Simulation summary

[MS2] gamma TiAl: density of states within about 0.2 eV of the Fermi level = 0.799 states/eV per atom, mean Fermi velocity = 4.013 10⁵ m/s
[GGA-PBEsol] WGe2 in I4/mmm, no. 139, -0.75% uniaxial strain along [001]: volume = 14.9 Å³/atom
[GGA-PBE] Ge3Si in R3m, +1.2% biaxial strain in the (11-20) plane (remark: without LO-TO splitting): highest zone-center phonon = 374 cm-1
[PBE+D3] Mg3As2 in Pn-3m, no. 224: volume = 23.1 Å³/atom [observed: volume = 22.70 Å³/atom (diffraction)]